Simulation summary

LAK gives GeSnC2 [P-4m2] an atomic volume of 14 Å^3/atom. PBEsol predicts that WMoBa₂O₈ [I4̄] has a G_VRH of 25.15 GPa, a Hill Young's modulus E_H of 66.64 GPa, a frequency of the highest optical mode at Γ in the computed cell of 918.5 cm-1, an energy of mixing ΔE_mix (reference states: BaMoO₄ and BaWO₄, both in space group I41/a) of 0.189 meV per atom, a Poisson's ratio from the Hill-averaged bulk and shear moduli of 0.325 and a polycrystalline longitudinal elastic wave velocity v_l of 4.103 km s⁻¹. PBEsol predicts that SnInNb₆ [Pm3̄] has a ΔH_f of -0.1 eV atom⁻¹. r2SCAN gives Ga₂La [P6/mmm] a D_calc of 6.440 g/cm^3, a mean nearest-neighbour distance of 2.768 angstrom, a lattice parameter along the a axis of 4.294 angstrom, a lattice parameter c of 4.494 angstrom and a mean La-site bond distance (CN = 12) of 3.346 angstrom. Measurements on it find a = 4.33, c = 4.4 Å (C32). mBJ predicts that Mg₂CaSb₂ [P3̄m1] has a directional harmonic mean hole mass ⟨1/m_h*⟩⁻¹ of 0.269 mₑ. SevenNet-l3i5 (machine-learned potential) gives V3Cr [Fm-3m] an atomic volume of 13 Å^3/atom. PBEsol gives ordered In₀.₅Al₀.₅N [P3m1] (-0.8% (0001) biaxial strain) a G_VRH of 76.11 GPa, a Hill Young's modulus E_H of 198.5 GPa, an elastic stiffness c11 of 272.4 GPa, an elastic stiffness c12 of 116.7 GPa and an elastic stiffness c13 of 99.40 GPa. PBEsol gives HgMgSeTe [R3m] a D_calc of 5.878 g/cm^3, a mean nearest-neighbour distance of 2.677 angstrom, a lattice parameter along the a axis of 4.436 angstrom, a lattice parameter c of 21.45 angstrom and a mean Mg-site bond distance (CN = 4) of 2.676 angstrom. r2SCAN gives cubic aluminum phosphide (at 4.5 gigapascals) a calculated E_g of 1.8 eV. As measured, AlP (F-43m) at ambient pressure has a band gap of 2.45 eV (300 K, indirect absorption edge). PBE gives diamond cubic Si [Fd-3m] (at 8 GPa) a G_VRH of 64.52 GPa, a Hill Young's modulus E_H of 164.5 GPa, an elastic stiffness c11 of 185.4 GPa, an elastic stiffness c12 of 89.55 GPa and an elastic stiffness c44 of 78.75 GPa. Experiment gives Si (Fd-3m) at ambient pressure a shear modulus of 66.5 GPa and a Young's modulus of 162 GPa. Experiment gives Si (cubic, Fd-3m) at ambient pressure a C44 of 80 GPa (single crystal, 298 K, adiabatic). Experiment gives Si (diamond structure, Fd-3m) at ambient pressure a C11 of 167.4 GPa (elastic wave velocity). Experiment gives Si (diamond, Fd-3m) at ambient pressure a C12 of 63.9 GPa (single crystal, pure). PBE+D3(BJ) predicts that zinc blende boron phosphide has an atomic volume of 12 Å^3/atom. Measurements on BP (F-43m) find a volume of 11.77 Å³/atom (diffraction). PBEsol gives fluorite-type CuAl2 [Fm-3m] a D_calc of 4.155 g/cm^3, a mean nearest-neighbour distance of 2.480 angstrom, a lattice parameter along the a axis of 5.727 angstrom and a mean Cu-site bond distance (CN = 8) of 2.480 angstrom. In the lab, CuAl2 (θ, I4/mcm) shows a density of 4.36 g/cm³. PBEsol gives orthorhombic osmium diboride (-1.2% (010) biaxial strain) a longest Os–X distance (X = first-shell neighbor) of 2.258 angstrom and an out-of-plane strain ε_⊥ for the (010) orientation of 0.804 %. PBE predicts that W₂Ta [I4/mmm] has a N(E) within ~0.2 eV of E_F of 0.377 states/eV per atom and an average v_F of 8.279 10⁵ m/s. PBEsol predicts that Zr₂CP [P3̄m1] has a D_calc of 6.126 g/cm^3, a mean nearest-neighbour distance of 2.419 angstrom, a lattice parameter along the a axis of 3.413 angstrom, a lattice parameter c of 6.056 angstrom and a mean P-site bond distance (CN = 6) of 2.639 angstrom. GW (G₀W₀@PBE) predicts that ordered Sc₀.₅In₀.₅N [P3m1] has a calculated E_g of 2.2 eV. PBEsol predicts that AuCu3-type Ga₃Sc has a Poisson's ratio from the Hill-averaged bulk and shear moduli of 0.277, a polycrystalline longitudinal elastic wave velocity v_l of 4.749 km s⁻¹, an isotropic aggregate V_S of 2.636 km s⁻¹ and a θ_D from elastic constants of 342.7 K. SevenNet-0+D3(BJ) (machine-learned potential) gives sodium chloride an atomic volume of 22 Å^3/atom. In experiments on NaCl (Fm-3m), the volume is 22.43 Å³/atom (298 K, diffraction). HSE06@PBE gives zinc blende ZnS (ε_[111] = +1.5%, uniaxial) a calculated smallest direct gap of 3.330 eV. When unstrained ZnS (zinc blende, F-43m) is measured, the band gap is 3.68 eV (direct, bulk). PET-OMAD-S (machine-learned potential) predicts that GaAlPSb [P3m1] has a ΔH_f of -0.3 eV atom⁻¹. LDA gives Ti [Fm-3m] (at 4 GPa) a N(E) within ~0.2 eV of E_F of 1.599 states/eV per atom, an average v_F of 3.743 10⁵ m/s, an orientationally averaged unscreened plasma frequency of 6.342 eV and an orientation-averaged ρλ product of 4.972 10⁻¹⁶ Ω m². In experiments on Ti (P63/mmc) at ambient pressure, the plasma energy is 2.52 eV (Drude fit by eye to infrared optical constants). PBE gives TiHfCN [P4/mmm] a bulk resistivity × MFP, basal plane of 10.70 10⁻¹⁶ Ω m² and a ρλ along the c-axis of 9.866 10⁻¹⁶ Ω m². PBE+D3(BJ) predicts that rhombohedral LAO (under biaxial strain of +1% in the (0001) plane, other dimensions fixed) has a total energy per atom referenced to zero strain of 3.100 meV per atom and a direction-averaged in-plane stress σ_ip (positive for tension) of 4.448 GPa. r2SCAN predicts that rock-salt ScAs [Fm-3m] (-2.4% biaxial strain in the (001) plane) has an intrinsic resistivity at 300 K of 15 μΩ·cm. Experiment gives unstrained ScAs (Fm-3m) a resistivity of 219 μΩ cm (powder, 300 K, four-lead). HSE06 gives zinc oxide a calculated smallest direct gap of 2.498 eV. In experiments on it, the band gap is 3.35 eV (hexagonal). PBEsol gives D022 NbPd3 [I4/mmm] a θ_D from elastic constants of 392.1 K. PBEsol gives γ-lithium metaborate (under biaxial strain of +1.5% in the (001) plane, other dimensions fixed) a calculated smallest direct gap of 7.341 eV. Experiment gives unstrained LiBO2 (P21/c) an optical gap of 7.56 eV (vacuum-UV transmission cutoff). PET-OMAD-S (machine-learned potential) gives CuKP [P6₃/mmc] an elastic stiffness c44 of 15.87 GPa, a Poisson's ratio from the Hill-averaged bulk and shear moduli of 0.325, a polycrystalline longitudinal elastic wave velocity v_l of 4.550 km s⁻¹, an isotropic aggregate V_S of 2.317 km s⁻¹ and a θ_D from elastic constants of 275.7 K. PET-OMat-S (machine-learned potential) gives palladium(II) selenide [P6₃/mmc] a ΔH_f of -0.3 eV atom⁻¹. HSE06@PBE gives T2-MgAl2C2 [P-3m1] (-3% uniaxial strain along [11-20]) a calculated smallest direct gap of 3.661 eV. PBEsol gives B32 lithium aluminide (ε_[110] = +1%, uniaxial) (remark: doubtful: the k-mesh, or the interpolation on it, may be too coarse) an intrinsic resistivity at 300 K of 34 μΩ·cm. Experiment gives unstrained LiAl (NaTl type, Fd-3m) a resistivity of 10 μΩ cm (approximate value). GW (G₀W₀@PBE) gives antifluorite Li2S [Fm-3m] (-1.5% biaxial strain in the (110) plane) a calculated E_g of 4.9 eV.